{"compound": "Sn3GeO4", "space_group": "Cm", "method": "rev-vdW-DF2", "a [Å]": 5.024, "b [Å]": 4.623, "unit-cell edge length c [Å]": 11.84, "calculated density [g/cm^3]": 5.956, "average nearest-neighbor distance [Å]": 2.081, "lattice parameter β (conventional cell) [degrees]": 91.32}
{"compound": "Al2 B3 N4 P1", "space_group": "Imm2, orthorhombic", "method": "DFT-PBE", "a [Å]": 2.908, "b [Å]": 2.915, "unit-cell edge length c [Å]": 21.00, "calculated density [g/cm^3]": 3.235, "average nearest-neighbor distance [Å]": 1.760, "min. B–1NN distance [Å]": 1.683}
{"compound": "ordered In₀.₈Al₀.₂P₀.₄Sb₀.₆", "space_group": "R3m, rhombohedral", "method": "DFT-PBEsol", "a [Å]": 4.368, "unit-cell edge length c [Å]": 53.91, "calculated density [g/cm^3]": 5.109, "average nearest-neighbor distance [Å]": 2.648, "min. In–1NN distance [Å]": 2.534, "maximum first-shell bond length around indium [Å]": 2.798}
{"compound": "alpha-Si₃N₄", "system": "+0.5% (0001) biaxial strain", "measured": "unstrained Si3N4 (α, P31c): a = 7.748, c = 5.618 Å (298 K), density = 3.18 g/cm³ (ceramic, sintered)", "method": "DFT-PBEsol", "a [Å]": 7.813, "unit-cell edge length c [Å]": 5.619, "calculated density [g/cm^3]": 3.137, "average nearest-neighbor distance [Å]": 1.735, "min. N–1NN distance [Å]": 1.729, "maximum first-shell bond length around nitrogen [Å]": 1.756}
{"compound": "AlB2P3", "space_group": "Cmc21", "system": "at 16 GPa", "method": "DFT (r2SCAN)", "a [Å]": 3.234, "b [Å]": 17.85, "unit-cell edge length c [Å]": 5.326, "calculated density [g/cm^3]": 3.058, "average nearest-neighbor distance [Å]": 1.968, "average first-shell bond length around the P site [Å]": 1.943}
{"compound": "ordered Sn₁.₅Ge₀.₅C", "space_group": "I4̄m2, tetragonal", "method": "DFT-PBEsol", "a [Å]": 3.797, "unit-cell edge length c [Å]": 16.23, "calculated density [g/cm^3]": 6.430, "average nearest-neighbor distance [Å]": 2.286, "min. C–1NN distance [Å]": 2.228, "maximum first-shell bond length around carbon [Å]": 2.248}
{"compound": "Al2 Ru1", "space_group": "I4/mmm, tetragonal", "system": "+0.5% (001) biaxial strain", "measured": "unstrained Al2 Ru1 (Fddd): density = 6.206 g/cm³ (X-ray)", "method": "DFT-PBEsol", "a [Å]": 3.143, "unit-cell edge length c [Å]": 8.395, "calculated density [g/cm^3]": 6.210, "average nearest-neighbor distance [Å]": 2.595, "min. Ru–1NN distance [Å]": 2.595, "maximum first-shell bond length around ruthenium [Å]": 3.143}
{"compound": "CrPtS4", "space_group": "P2/m", "method": "rev-vdW-DF2", "a [Å]": 5.005, "b [Å]": 3.497, "unit-cell edge length c [Å]": 5.993, "calculated density [g/cm^3]": 5.942, "average nearest-neighbor distance [Å]": 2.369, "lattice parameter β (conventional cell) [degrees]": 90.42}
{"compound": "C6 Si5 Sn1", "space_group": "P3m1, trigonal", "system": "under uniaxial strain of +4.5% in the [0001] direction", "method": "DFT-PBEsol", "a [Å]": 3.147, "unit-cell edge length c [Å]": 16.28, "calculated density [g/cm^3]": 3.940, "average nearest-neighbor distance [Å]": 1.937, "min. Si–1NN distance [Å]": 1.895, "maximum first-shell bond length around silicon [Å]": 1.957}
{"compound": "CaZrTa2O8", "space_group": "C2", "system": "-1.5% biaxial strain in the (100) plane", "method": "DFT-PBEsol", "a [Å]": 6.818, "b [Å]": 10.57, "unit-cell edge length c [Å]": 4.919, "calculated density [g/cm^3]": 7.572, "average nearest-neighbor distance [Å]": 1.957, "min. Zr–1NN distance [Å]": 2.144}
{"compound": "Ag1 Al1 Cu1", "space_group": "C2/m, monoclinic", "system": "-1.5% (001) biaxial strain", "method": "DFT (r2SCAN)", "a [Å]": 8.943, "b [Å]": 2.816, "unit-cell edge length c [Å]": 7.466, "calculated density [g/cm^3]": 7.612, "average nearest-neighbor distance [Å]": 2.638, "min. Al–1NN distance [Å]": 2.600}
{"compound": "Al1 N6 Sc5", "space_group": "P2/m, monoclinic", "system": "under uniaxial strain of -1% in the [001] direction", "method": "DFT-PBEsol", "a [Å]": 5.423, "b [Å]": 3.126, "unit-cell edge length c [Å]": 7.562, "calculated density [g/cm^3]": 4.350, "average nearest-neighbor distance [Å]": 2.181, "min. N–1NN distance [Å]": 2.132}
{"compound": "Br3 Cs1 Pb1", "space_group": "Amm2, orthorhombic", "system": "under uniaxial strain of -1.2% in the [010] direction", "measured": "unstrained Br3 Cs1 Pb1 (orthorhombic, Pnma): density = 4.87 g/cm³ (300 K)", "method": "DFT-PBEsol", "a [Å]": 5.969, "b [Å]": 11.34, "unit-cell edge length c [Å]": 11.50, "calculated density [g/cm^3]": 4.947, "average nearest-neighbor distance [Å]": 3.096, "min. Br–1NN distance [Å]": 2.944}
{"compound": "Ag1 In1 O8 W2", "space_group": "P2/c, monoclinic", "system": "-1.6% (001) biaxial strain", "measured": "Ag1 In1 O8 W2 (P2/c): a = 10.44, b = 5.87, c = 5.07 Å (crystal structure determination, on the paper's own axes)", "method": "DFT (r2SCAN)", "a [Å]": 10.10, "b [Å]": 5.751, "unit-cell edge length c [Å]": 5.126, "calculated density [g/cm^3]": 8.016, "average nearest-neighbor distance [Å]": 1.905, "min. W–1NN distance [Å]": 1.744}
{"compound": "Cr2 Mn2 O9 Ta2", "space_group": "C2/c, monoclinic", "method": "PBE+U", "a [Å]": 9.558, "b [Å]": 5.273, "unit-cell edge length c [Å]": 14.69, "lattice parameter β (conventional cell) [degrees]": 95.60}
{"compound": "CsCl-type LuAu", "system": "-1% (111) biaxial strain", "measured": "unstrained LuAu (Pm-3m): a = 3.495 Å (diffraction)", "method": "DFT (r2SCAN)", "a [Å]": 3.496, "calculated density [g/cm^3]": 14.46, "average nearest-neighbor distance [Å]": 3.014, "min. Au–1NN distance [Å]": 3.014, "maximum first-shell bond length around gold [Å]": 3.067, "out-of-plane strain normal to (111) [%]": 0.934}
{"compound": "ordered InGa₀.₅Al₀.₅O₃", "space_group": "R3, rhombohedral", "system": "at p = 6 GPa", "method": "DFT-PBEsol", "a [Å]": 5.134, "unit-cell edge length c [Å]": 13.87, "calculated density [g/cm^3]": 6.643, "average nearest-neighbor distance [Å]": 1.944, "min. In–1NN distance [Å]": 2.083, "maximum first-shell bond length around indium [Å]": 2.274}
{"compound": "ordered AgTa₀.₅Nb₀.₅O₃", "space_group": "R3, rhombohedral", "system": "+1% (0001) biaxial strain", "method": "DFT-PBE", "a [Å]": 5.625, "unit-cell edge length c [Å]": 13.85, "calculated density [g/cm^3]": 7.687, "average nearest-neighbor distance [Å]": 2.040, "min. Nb–1NN distance [Å]": 1.923, "maximum first-shell bond length around niobium [Å]": 2.121}
{"compound": "δ′-Ti₂N", "space_group": "I4₁/amd, tetragonal", "system": "+0.75% (001) biaxial strain", "measured": "unstrained Ti2N (P42/mnm): density = 4.913 g/cm³ (X-ray density); unstrained Ti2N (δ', I41/amd): a = 4.144, c = 8.787 Å", "method": "DFT-PBE", "a [Å]": 4.180, "unit-cell edge length c [Å]": 8.834, "calculated density [g/cm^3]": 4.724, "average nearest-neighbor distance [Å]": 2.046, "min. Ti–1NN distance [Å]": 2.046, "maximum first-shell bond length around titanium [Å]": 2.096}
{"compound": "Bi2 Ga1 Tl1", "space_group": "P4/mmm, tetragonal", "system": "at p = 3 GPa", "method": "DFT-PBE", "a [Å]": 4.751, "unit-cell edge length c [Å]": 4.915, "calculated density [g/cm^3]": 10.36, "average nearest-neighbor distance [Å]": 3.359, "min. Tl–1NN distance [Å]": 3.359, "maximum first-shell bond length around thallium [Å]": 3.418}
{"compound": "Co1 Pd1 Si4", "space_group": "P4/mmm, tetragonal", "system": "+2.25% (001) biaxial strain", "method": "DFT-PBEsol", "a [Å]": 3.871, "unit-cell edge length c [Å]": 5.671, "calculated density [g/cm^3]": 5.426, "average nearest-neighbor distance [Å]": 2.352, "min. Co–1NN distance [Å]": 2.328, "maximum first-shell bond length around cobalt [Å]": 2.328}
{"compound": "Cu", "system": "at p = 7.5 GPa", "measured": "Cu (cubic, Fm-3m) at ambient pressure: a = 3.61 Å; Cu (fcc, Fm-3m) at ambient pressure: density = 8.93 g/cm³", "method": "DFT-PBEsol", "a [Å]": 3.518, "calculated density [g/cm^3]": 9.695, "average nearest-neighbor distance [Å]": 2.488, "min. Cu–1NN distance [Å]": 2.488, "maximum first-shell bond length around copper [Å]": 2.488, "(V − V_0)/V_0 [%]": -3.999}
{"compound": "H1 Mo1 Ti1", "space_group": "Cm, monoclinic", "system": "under uniaxial strain of -2% in the [001] direction", "method": "DFT-PBEsol", "a [Å]": 4.799, "b [Å]": 3.105, "unit-cell edge length c [Å]": 4.468, "calculated density [g/cm^3]": 7.272, "average nearest-neighbor distance [Å]": 1.844, "min. Ti–1NN distance [Å]": 1.875}
{"compound": "Se2 W1", "system": "free-standing 2D crystal", "method": "DFT (LDA)", "a [Å]": 3.226, "b [Å]": 5.833, "average nearest-neighbor distance [Å]": 2.518, "thickness between the outermost atoms [Å]": 3.741}
{"compound": "Al1 As1 Co2 La2", "space_group": "P4mm, tetragonal", "method": "DFT-PBE", "a [Å]": 4.215, "unit-cell edge length c [Å]": 7.118, "calculated density [g/cm^3]": 6.535, "average nearest-neighbor distance [Å]": 2.631}
{"compound": "In2GaAsSb2", "space_group": "Imm2", "system": "+3.6% biaxial strain in the (010) plane", "method": "DFT (r2SCAN)", "a [Å]": 4.580, "b [Å]": 13.08, "unit-cell edge length c [Å]": 6.483, "calculated density [g/cm^3]": 5.284, "average nearest-neighbor distance [Å]": 2.669, "min. In–1NN distance [Å]": 2.677}
{"compound": "W2Sn2S3Se5", "space_group": "P3m1", "system": "at 8 GPa", "method": "PBE+D3(BJ)", "a [Å]": 3.332, "unit-cell edge length c [Å]": 23.44, "calculated density [g/cm^3]": 8.075, "average nearest-neighbor distance [Å]": 2.555, "min. W–1NN distance [Å]": 2.436, "maximum first-shell bond length around tungsten [Å]": 2.533}
{"compound": "C5 Hf2 Nb2 Ti1", "space_group": "I4mm, tetragonal", "system": "at p = 4 GPa", "method": "DFT-PBEsol", "a [Å]": 3.163, "unit-cell edge length c [Å]": 22.24, "calculated density [g/cm^3]": 9.710, "average nearest-neighbor distance [Å]": 2.188, "min. Nb–1NN distance [Å]": 2.121, "maximum first-shell bond length around niobium [Å]": 2.284}
{"compound": "V2SiN2S2", "space_group": "P-6m2", "method": "DFT-PBE", "a [Å]": 3.020, "unit-cell edge length c [Å]": 10.36, "calculated density [g/cm^3]": 4.505, "average nearest-neighbor distance [Å]": 2.082, "min. N–1NN distance [Å]": 1.744, "maximum first-shell bond length around nitrogen [Å]": 2.168}
{"compound": "BaZrIn6", "space_group": "P4/mmm", "method": "DFT-PBEsol", "a [Å]": 4.656, "unit-cell edge length c [Å]": 9.336, "calculated density [g/cm^3]": 7.527, "average nearest-neighbor distance [Å]": 3.194}
{"compound": "Al1 Cu1", "space_group": "Pmmn, orthorhombic", "system": "+2.4% (010) biaxial strain", "measured": "unstrained Al1 Cu1 (η, C2/m): density = 5.31 g/cm³", "method": "DFT-PBE", "a [Å]": 2.945, "b [Å]": 3.589, "unit-cell edge length c [Å]": 5.298, "calculated density [g/cm^3]": 5.369, "average nearest-neighbor distance [Å]": 2.582, "min. Al–1NN distance [Å]": 2.582}
{"compound": "ordered Ge₀.₅Sn₀.₅N", "space_group": "R3̄m, rhombohedral", "system": "at p = 5 GPa", "method": "DFT (r2SCAN)", "a [Å]": 3.262, "unit-cell edge length c [Å]": 16.36, "calculated density [g/cm^3]": 7.250, "average nearest-neighbor distance [Å]": 2.278, "min. N–1NN distance [Å]": 2.226, "maximum first-shell bond length around nitrogen [Å]": 2.433}